Calculated properties

Calculations on zinc-blende BeO (biaxial ε∥ = +1%, (110) plane) with DD-RSH-CAM yield a computed minimum vertical band gap of 11.38 eV. Experiment gives unstrained BeO (wurtzite, P63mc) a band gap of 10.6 eV.

With sX-LDA, we obtain for BeHgMg2S4 [R3m] a computed minimum vertical band gap of 1.909 eV.

With GW (G₀W₀@PBEsol), we obtain for PTeS2 [P1, triclinic] a computed minimum vertical band gap of 1.760 eV.

With DD-r²SCANH, we obtain for BaHSBr [P6_3mc, hexagonal] a computed minimum vertical band gap of 6.467 eV.

With DD-RSH-CAM, we obtain for Ca2PtSe [P4/mmm, tetragonal] a computed minimum vertical band gap of 1.673 eV.

With PBEsol+D3, we obtain for Cu2AlInSe4 [I-4, tetragonal] a computed minimum vertical band gap of 0.261 eV.

Calculations on CdAlSbSe [R3m] (-3.6% biaxial strain in the (0001) plane, other dimensions held) with PBEsol0 yield a computed minimum vertical band gap of 1.786 eV.

With HSE, we obtain for CdGeBr6 [R-3, rhombohedral] a computed minimum vertical band gap of 1.614 eV.

With HSEsol, we obtain for AuCu2SbS4 [I-42m, tetragonal] (remark: doubtful) a computed minimum vertical band gap of 0.471 eV.

With GGA-PBEsol, we obtain for Ba2CdS3 [Immm] a computed minimum vertical band gap of 2.000 eV.

Calculations on ZrS2 [P6_3mc, hexagonal] (biaxial ε∥ = -3%, (0001) plane) with optB86b-vdW yield a computed minimum vertical band gap of 1.586 eV.

Calculations on GaAl2NP2 [P3m1, trigonal] (biaxial ε∥ = +1%, (0001) plane) with HSE (remark: doubtful: the cell may not be fully relaxed) yield a computed minimum vertical band gap of 0.903 eV.

Calculations on SnSi3 [C2/m, monoclinic] with HSE yield a computed minimum vertical band gap of 0.789 eV.

With HISS, we obtain for RaAgSF [P4/nmm, tetragonal] a computed minimum vertical band gap of 2.726 eV, a mh* (harmonic average over directions) of 0.817 m_e, a Voigt–Reuss–Hill shear modulus of 25.48 GPa, a Hill Young's modulus EH of 66.12 GPa, an elastic constant C11 of 98.25 GPa and an elastic constant C12 of 28.40 GPa.

Calculations on BTe [P-3m1, trigonal] with rVV10 yield a computed minimum vertical band gap of 2.242 eV.

With HSE, we obtain for ScBiO3 [Cc, monoclinic] (biaxial ε∥ = +3%, (100) plane) a computed minimum vertical band gap of 4.110 eV.